DFT results

antimony telluride (#166) by PBE+D3(BJ) => cell volume per atom 31.4 Å3/atom; vs experiment: volume = 31.24 Å³/atom (diffraction)
C<sub>2</sub>HfTa (#10), +3.6% axial strain in the [100] direction by vdW-DF => cell volume per atom 12.4 Å3/atom
LiIn (Pm-3m) by PBE+D3(BJ) => cell volume per atom 18.3 Å3/atom; vs experiment: LiIn (Fd-3m): volume = 19.53 Å³/atom (diffraction)
rutile hafnium oxide (#136) by LDA => cell volume per atom 12.1 Å3/atom; vs experiment: HfO2 (P21/c): volume = 11.53 Å³/atom (diffraction)